Calculated properties

According to DFT-PBE, AlScY2N4 [R-3m, #166] has a calculated direct band gap of 1.312 eV.
At the DFT-PBE level, a (11-20)-oriented surface of InGaSb2 [P3m1, #156] (8.8 Å thick film) shows a calculated direct band gap of 1.258 eV. In the lab, bulk Ga0.5In0.5Sb (alloy, F-43m) shows a band gap of 0.34 eV.
According to DFT (LDA), a two-dimensional (2D) nanosheet of MoSeTe [P6_3mc, #186] (3-layer slab) has a calculated direct band gap of 0.208 eV.
According to DFT-PBE, a (110)-oriented surface of zinc-blende GaAs [F-43m, #216] (10.2 Å thick film) has a calculated direct band gap of 0.922 eV. Measurements on bulk GaAs (zincblende, F-43m) find a band gap of 1.42 eV (297 K, earlier measurement quoted from literature).
At the WC level, Na2Te [Pnma] shows a calculated direct band gap of 1.560 eV.
At the r2SCAN+D3(BJ)-ATM level, a (100)-oriented surface of Na2KAsO4 [I-42m, #121] (5.7 Å thick film) shows a calculated direct band gap of 4.003 eV.
According to HSE06@PBE, a (11-20)-oriented surface of wurtzite AlN [P6_3mc, #186] (6.3 Å thick film) has a calculated direct band gap of 4.021 eV. Measurements on bulk AlN (hexagonal, P63mc) find a band gap of 6.0 eV.
According to PBE0@PBE, a (010)-oriented surface of AlIn2PAs2 [Cm, #8] (8.4 Å thick film) has a calculated direct band gap of 2.549 eV.
According to hybrid DFT (HSE06), Hg2CdSeTe2 [P3m1, #156] has a calculated direct band gap of 0.199 eV.
According to DFT-PBE, a (110)-oriented surface of LaH3 [Fm-3m, #225] (7.9 Å thick film) has a calculated direct band gap of 1.082 eV. Experimentally, bulk LaH3 (Fm-3m) has an optical gap of 1.87 eV.
At the PW91 level, a (010)-oriented surface of monoclinic HfO2 [P2_1/c, #14] (7.8 Å thick film) (remark: doubtful: the cell's symmetry or starting geometry may have kept it from a lower structure) shows a calculated direct band gap of 1.886 eV. As measured, bulk HfO2 (monoclinic, P21/c) has a smallest direct gap of 5.61 eV (powder, 300 K, diffuse reflectance).
According to PBE0@PBE, a (100) surface slab of AlGa4P5 (~9 Å thick ({310} of the parent cubic lattice), outermost Ga replaced by B) has a calculated direct band gap of 2.268 eV.